1. TiHfGe in Fmmm, orthorhombic: DFT (r2SCAN) cell length a 5.340 Å, cell parameter along the b axis 5.343 Å, cell parameter along the c axis 14.79 Å, density 9.409 g/cm3, mean nearest-neighbour (NN) spacing 2.715 Å, average distance from Hf to its 5 nearest neighbors 2.768 Å
2. Ga2GeSe in I-42d: M06-SX atomic volume 24 Å^3/atom
3. Cr3Ge in Pm-3n, Pb substituting for Ge, 1 in 8: DFT-PBEsol substitutional energy 3.5 eV
4. La2OSe2 in Cmc21: DFT (r2SCAN) enthalpy of formation -2.8 eV atom⁻¹
5. rutile SnO$_2$, Sc$_{Sn}$ defect, substitution level 1/8: DFT-PBEsol theoretical largest energy gap near the Fermi level 1.476 eV, theoretical HOMO-LUMO energy gap ΔE$_{HL}$ 0.000 eV [experiment: undoped SnO2 (P42/mnm): band gap 3.5 eV (approximate)]
6. In$_4$Cu$_4$TeSe$_3$S$_4$ in P1, triclinic: DFT-PBEsol atomic volume 23 Å^3/atom
7. Ag$_3$Yb$_5$ in Fmmm, orthorhombic, Hf$_{Yb}$ defect (9-fold site), substitution level 1/20: hybrid DFT (HSE06) (remark: doubtful: it includes the strain energy of another functional's geometry) substitutional energy 1.9 eV
8. Rh$_3$W in P6$_3$/mmc, hexagonal: DFT (r2SCAN) cell length a 5.472 Å, cell parameter along the c axis 4.351 Å [experiment: a = 5.453, c = 4.35 Å (diffraction)]
9. CaBa$_3$Sr$_2$N$_2$Sb$_2$ in Fmmm, orthorhombic: r2SCAN+D3(BJ)-ATM theoretical energy gap 0.0 eV
10. InCuPd$_2$ in P3m1, trigonal, Li$_{Pd}$ defect (next to 3 In and 9 Pd), 12.5% Li doping: DFT (r2SCAN) cell length a 2.939 Å, cell parameter along the c axis 8.520 Å, avg. dopant–NN distance (12 neighbors) 2.887 Å, per-atom volume change ΔV/V$_0$ 0.347 %
11. Pt$_3$IrEu$_2$ in R$\bar{3}$m, rhombohedral: DFT-PBEsol atomic volume 18 Å^3/atom
12. HfS$_2$, 2D form: hybrid DFT (HSE06) ionization potential 7.1 eV
13. AlAgS$_2$ in Pna2$_1$, orthorhombic, Se$_{S}$ defect (site 2 of 2), substitution level 1/16: hybrid DFT (HSE06) theoretical largest energy gap near the Fermi level 3.181 eV, theoretical HOMO-LUMO energy gap ΔE$_{HL}$ 3.181 eV [experiment: undoped AlAgS2 (I-42d): band gap 3.19 eV (single crystal, 300 K, thermoreflectance)]
14. Pt$_3$HfY$_2$Si$_4$ in P$\bar{4}$m2, tetragonal, Au$_{Pt}$ defect (8-fold site), substitution level 1/9: TM DOS within ~0.4 eV of E$_F$ 0.342 states/eV per atom
15. Cu$_4$Ag$_2$Ni in I4mm, tetragonal, Ni$_{Cu}$ (q = 0) defect (next to 12 Cu and 1 Ni), calculated in a cell of 35 atoms: optPBE-vdW DOS within ~0.4 eV of E$_F$ 0.476 states/eV per atom
16. Pt$_3$Ca$_4$ in R$\bar{3}$m, rhombohedral: DFT (r2SCAN) enthalpy of formation -0.9 eV atom⁻¹
17. Ni$_4$Pt$_5$ (110) surface in I4/mmm, tetragonal, 22.7 Å slab: MEAM (force field) γ$_{surf}$ 2.1 J m-2
18. HfZrVS6 in R3, sheet, 1 layer: rMS-RPBEl net magnetization 0.1 Bohr magnetons per atom
19. L12 SnPt$_3$ in Pm$\bar{3}$m, cubic, Al$_{Sn}$ defect, substitution level 1/8: DFT (r2SCAN) substitutional energy -1.3 eV
20. Ag2MnCr2S6 in C2/m, (010) surface, 10.2 Å film: HISS E$_{vac}$ − E$_{CBM}$ 4.8 eV
21. InCrHf$_2$ (110) surface in P4/mmm, tetragonal, 9.2 Å slab: TASK DOS within ~0.2 eV of E$_F$ 1.068 states/eV per atom
22. MoSi$_2$ in Pnma, orthorhombic, Al$_{Si}$ defect (10-fold site), substitution level 1/16: hybrid DFT (HSE06) DOS within ~0.4 eV of E$_F$ 0.125 states/eV per atom
23. Al$_3$Ni$_2$PdHf$_3$ in P$\bar{6}$2m, hexagonal: r2SCAN+rVV10 DOS within ~0.2 eV of E$_F$ 0.355 states/eV per atom
24. Ag$_3$Pt$_2$ (110) surface in P4$_2$/m, tetragonal, 8.9 Å slab: hybrid DFT (HSE06) (remark: doubtful: it includes the strain energy of another functional's geometry) γ$_{surf}$ 1.5 J m-2